RuMgSb2 [#160]; GGA-PBE; electronic DOS in a window of about ±0.2 eV centered on the Fermi energy 0.746 states/eV per atom; average vF 4.031 10⁵ m/s
PbZnS2 [#123]; GGA-PBEsol; electronic DOS in a window of about ±0.2 eV centered on the Fermi energy 0.201 states/eV per atom; average vF 7.217 10⁵ m/s
Fe4STe3 [Pmm2], -1% biaxial strain in the (100) plane; BLYP (remark: doubtful: it relaxed to a cell whose proportions differ from the given one's by over 8%); electronic DOS in a window of about ±0.2 eV centered on the Fermi energy 0.776 states/eV per atom; degree of spin polarisation around EF 21.78 %; maximum atom-resolved spin moment 2.661 μ_B; strain energy per atom 4.135 meV per atom; mean biaxial stress (tension positive) 0.634 GPa
cobalt thiophosphate [#12]; optB88-vdW; electronic DOS in a window of about ±0.2 eV centered on the Fermi energy 0.343 states/eV per atom; degree of spin polarisation around EF 86.60 %; maximum atom-resolved spin moment 0.824 μ_B [experiment: ordered moment = 3.36 μB (for Co, at 4 K, by neutron diffraction, on a single crystal)]
Co4C2AsCl [#187], at 4 GPa; revTPSS; electronic DOS in a window of about ±0.2 eV centered on the Fermi energy 0.405 states/eV per atom
RuCo2Cu [Cm], +3% biaxial strain in the (100) plane, other dimensions held; LDA; electronic DOS in a window of about ±0.2 eV centered on the Fermi energy 1.463 states/eV per atom; average vF 2.062 10⁵ m/s; degree of spin polarisation around EF -29.27 %; maximum atom-resolved spin moment 1.573 μ_B
niobium(IV) selenide, atomically thin sheet, -2.4% uniaxial strain in its plane, at right angles to a shortest lattice vector; GFN1-xTB (tight binding); electronic DOS in a window of about ±0.2 eV centered on the Fermi energy 1.593 states/eV per atom; strain energy per atom 0.067 meV per atom; uniaxial stress as force per unit width (positive for tension) 0.125 N/m
TaTe2 [P63/mmc]; LDA; electronic DOS in a window of about ±0.2 eV centered on the Fermi energy 0.922 states/eV per atom
Sn2La3Ca3 [#47]; GGA-PBEsol; electronic DOS in a window of about ±0.2 eV centered on the Fermi energy 0.993 states/eV per atom
RuTiSr2O6 [#87], -0.8% biaxial strain in the (001) plane; LAK; electronic DOS in a window of about ±0.2 eV centered on the Fermi energy 0.216 states/eV per atom; degree of spin polarisation around EF -100 %; maximum atom-resolved spin moment 1.485 μ_B
Ga3AlN2Sb2 [Cm]; GGA-PBE; electronic DOS in a window of about ±0.2 eV centered on the Fermi energy 0.192 states/eV per atom
ordered Si0.5Ge0.5 [#119]; GGA-PBE; electronic DOS in a window of about ±0.2 eV centered on the Fermi energy 0.374 states/eV per atom; average vF 13.13 10⁵ m/s
IrTi3Si4 [#6]; r2SCAN+rVV10; electronic DOS in a window of about ±0.2 eV centered on the Fermi energy 0.482 states/eV per atom
FeLaGe [#189], on the lattice of ScFeGe; PW91; electronic DOS in a window of about ±0.2 eV centered on the Fermi energy 1.189 states/eV per atom; degree of spin polarisation around EF -51.71 %; maximum atom-resolved spin moment 1.145 μ_B
Nb2VTaS8, atomically thin sheet, -2.4% biaxial strain in its plane; GGA-PBE; electronic DOS in a window of about ±0.2 eV centered on the Fermi energy 0.574 states/eV per atom; maximum atom-resolved spin moment 0.790 μ_B; average in-plane stress (tensile positive) -2.475 N/m
Zr2InGaN4 [#65], on the lattice of ScInZr2N4; r²SCAN; electronic DOS in a window of about ±0.2 eV centered on the Fermi energy 0.247 states/eV per atom
orthorhombic copper germanium selenide; MS2; electronic DOS in a window of about ±0.2 eV centered on the Fermi energy 0.131 states/eV per atom
MoTaCSi [#160], +1.6% biaxial strain in the (0001) plane, other dimensions held; GGA-PBEsol; electronic DOS in a window of about ±0.2 eV centered on the Fermi energy 0.796 states/eV per atom; average vF 3.757 10⁵ m/s; strain energy per atom 9.216 meV per atom; mean biaxial stress (tension positive) 6.725 GPa
WTaS2Se2 [#187], -0.8% uniaxial strain along [11-20]; PBE+D3(BJ); electronic DOS in a window of about ±0.2 eV centered on the Fermi energy 0.451 states/eV per atom
Al2CuAg [#47], on the lattice of AgCuIn2; GGA-PBEsol; electronic DOS in a window of about ±0.2 eV centered on the Fermi energy 0.364 states/eV per atom; average vF 9.077 10⁵ m/s
MnFeB2 [#38]; GGA-PBE; electronic DOS in a window of about ±0.2 eV centered on the Fermi energy 0.542 states/eV per atom; average vF 2.977 10⁵ m/s; degree of spin polarisation around EF -28.55 %; maximum atom-resolved spin moment 1.801 μ_B
L12 Pt3Fe; LDA (remark: not the ground state); electronic DOS in a window of about ±0.2 eV centered on the Fermi energy 1.248 states/eV per atom; average vF 2.825 10⁵ m/s; degree of spin polarisation around EF -42.61 %; maximum atom-resolved spin moment 3.059 μ_B [experiment: ordered moment = 3.3 μB (Cu3Au type, for Fe, atomically ordered, neutron diffraction)]
AuAg2Bi2 [Cmce], +2.4% biaxial strain in the (100) plane; GGA-PBEsol (remark: doubtful); electronic DOS in a window of about ±0.2 eV centered on the Fermi energy 0.404 states/eV per atom
MoZrN2 [#166]; GGA-PBE; electronic DOS in a window of about ±0.2 eV centered on the Fermi energy 0.551 states/eV per atom; average vF 4.730 10⁵ m/s